Computed values

Crystal; Symmetry; System; experiment; Method; Remark; Result
rhombohedral CsGeI3; -; -; -; r²SCAN+rVV10; -; cohesive energy 2.77 eV/atom
rhombohedral TiF3; R-3c; -; formation enthalpy -1435 kJ/mol (298 K); DFT-PBE; -; formation energy from the elements -3.3 eV/atom
rock-salt RbBr; Fm-3m; -; bulk modulus 13 GPa (polycrystal, 298 K); optB88-vdW; -; bulk modulus K 16 GPa
AuYGe; P63mc; -; Debye temperature 289 K (calorimetric, T^3 term of the low-temperature specific heat); vdW-DF-cx; -; "longitudinal sound speed 4.14 km/s; speed of sound (shear) 2.21 km/s; Debye temperature TD 268 K"
Cs4GeP4Se12; Pca21; on the r2SCAN+rVV10 structure; Cs4GeP4Se12 (orthorhombic): band gap 2.0 eV; HSE06 with spin-orbit coupling; -; calculated energy gap 2.1 eV
Ga2BaGe2O8; P21/c; -; -; HSE06+D3; of the electrons alone, at long wavelengths; "real part of the refractive index 1.66; optical anisotropy Δn 0.0220"
cubic TiSrO3; -; -; C11 322 GPa (cubic perovskite, resonant ultrasound spectroscopy), C44 124 GPa (single crystal); DFT (r2SCAN); -; "elastic modulus C11 352 GPa; elastic modulus C33 352 GPa; elastic modulus C44 123 GPa; elastic modulus C66 123 GPa"
K2ReH9; P-62m; -; -; B3LYP; -; formation energy from the elements -0.3 eV/atom